Computed values

Task: estimate the revTPSS result for B2 CoAl (Pm-3m).
Answer: atomic volume 11.2 Å³/atom

Q: What does PBEsol give for monoclinic SnSeO4 (C2/c, No. 15)?
A: The atomic volume is 15.2 Å³/atom.

Q: What does LDA give for monoclinic PdPtTe4 (P21/c, No. 14) (+2.4% uniaxial strain along [001])?
A: The atomic volume is 24.0 Å³/atom.

Task: estimate the LDA result for trigonal InBPAs (P3m1, No. 156) (+1.6% biaxial strain in the (10-10) plane).
Answer: atomic volume 18.9 Å³/atom

Q: What does MACE-MPA-0+D3(BJ) (machine-learned potential) give for AlGa3Sb4 (P-43m) (-1.2% biaxial strain in the (110) plane)?
A: The atomic volume is 28.3 Å³/atom.

Q: What does PBEsol give for rhombohedral scandium oxide (R-3c, No. 167) (at 6 GPa)?
A: The atomic volume is 11.2 Å³/atom.
As measured, Sc2O3 (Ia-3) at ambient pressure has a volume of 11.89 Å³/atom (296 K, diffraction).

Q: What does PBEsol give for Cd2SSe (P3m1)?
A: The atomic volume is 26.5 Å³/atom.

Task: estimate the PBEsol+D3(BJ) result for rhombohedral SnMg2SiO6 (R3, No. 146) (+3% biaxial strain in the (0001) plane).
Answer: atomic volume 10.2 Å³/atom

Task: estimate the PBE result for rhombohedral Nb3Hf2N5 (R-3m, No. 166) (at 20 GPa).
Answer: atomic volume 10.5 Å³/atom

Q: What does PBEsol give for hexagonal GaInY2S6 (P-6m2, No. 187) (at 1.5 GPa)?
A: The atomic volume is 22.8 Å³/atom.

Task: estimate the PET-OMAD-S (machine-learned potential) result for tetragonal ZnPdTi2 (P4/mmm, No. 123) (-3% biaxial strain in the (001) plane).
Answer: atomic volume 15.0 Å³/atom

Q: What does r2SCAN+D3(BJ)-ATM give for tetragonal potassium niobate (P4mm, No. 99) (-0.75% uniaxial strain along [110])?
A: The atomic volume is 12.8 Å³/atom.
Experiment gives unstrained KNbO3 (P4mm) a volume of 12.98 Å³/atom (diffraction).

Task: estimate the PET-OMat-S (machine-learned potential) result for orthorhombic GaLi2 (Cmcm, No. 63) (+1.5% biaxial strain in the (010) plane).
Answer: atomic volume 15.8 Å³/atom
In the lab, unstrained GaLi2 (Cmcm) shows a volume of 15.83 Å³/atom (diffraction).

Q: What does GFN1-xTB (tight binding) give for rhombohedral Ti8C5 (R-3m, No. 166) (+1.5% biaxial strain in the (0001) plane)?
A: The atomic volume is 12.0 Å³/atom.

Task: estimate the r2SCAN result for MgGeN2 (P3m1) (+2% biaxial strain in the (0001) plane).
Answer: atomic volume 12.3 Å³/atom

Q: What does r2SCAN give for orthorhombic lanthanum niobate (Cmmm, No. 65)?
A: The atomic volume is 14.8 Å³/atom.
In the lab, LaNbO4 (C2/c) shows a volume of 13.95 Å³/atom (diffraction).

Task: estimate the PBEsol result for orthorhombic CuCoNb (Imma, No. 74) (-1.2% uniaxial strain along [001]).
Answer: atomic volume 12.7 Å³/atom

Q: What does r2SCAN+D4 give for rhombohedral AlGaO3 (R-3, No. 148)?
A: The atomic volume is 9.0 Å³/atom.

Task: estimate the rev-vdW-DF2 result for trigonal BiCuS2 (P3m1, No. 156).
Answer: atomic volume 23.3 Å³/atom
In the lab, BiCuS2 (Pnma) shows a volume of 21.81 Å³/atom (diffraction).

Q: What does SevenNet-0 (machine-learned potential) give for tetragonal NiCoGeSi (P4mm, No. 99)?
A: The atomic volume is 12.3 Å³/atom.

Q: What does WC give for rhombohedral strontium subnitride (R-3m, No. 166)?
A: The atomic volume is 27.9 Å³/atom.

Q: What does PBEsol give for rhombohedral LiSbS2 (R-3m, No. 166)?
A: The atomic volume is 19.8 Å³/atom.

Q: What does PET-OMat-S (machine-learned potential) give for rhombohedral SnTiBiLiO6 (R3, No. 146)?
A: The atomic volume is 12.4 Å³/atom.

Task: estimate the PBEsol+D3(BJ) result for CsCl-type CsI (Pm-3m).
Answer: atomic volume 42.6 Å³/atom
Experiment gives CsI (Pm-3m) a volume of 47.62 Å³/atom (diffraction).

Task: estimate the PBE result for monoclinic Pt5RuGeSi5 (Pm, No. 6).
Answer: atomic volume 14.8 Å³/atom

Task: estimate the PBEsol result for trigonal In2PSb (P3m1, No. 156).
Answer: atomic volume 29.8 Å³/atom

Q: What does SevenNet-l3i5 (machine-learned potential) give for trigonal Sn2K2CS (P3m1, No. 156)?
A: The atomic volume is 25.7 Å³/atom.

Q: What does MACE-MPA-0 (machine-learned potential) give for orthorhombic NbTiHfN3 (Cmmm, No. 65)?
A: The atomic volume is 10.8 Å³/atom.

Task: estimate the PBEsol result for tetragonal Bi2InTl (P4/mmm, No. 123).
Answer: atomic volume 29.1 Å³/atom

Task: estimate the GFN1-xTB (tight binding) result for InGaP2 (P3m1) (-1.5% biaxial strain in the (0001) plane).
Answer: atomic volume 23.6 Å³/atom

Task: estimate the rev-vdW-DF2 result for GaAlB2N4 (Pmm2).
Answer: atomic volume 10.2 Å³/atom

Q: What does PBEsol give for Sc6CoTe2 (P-62m)?
A: The atomic volume is 20.8 Å³/atom.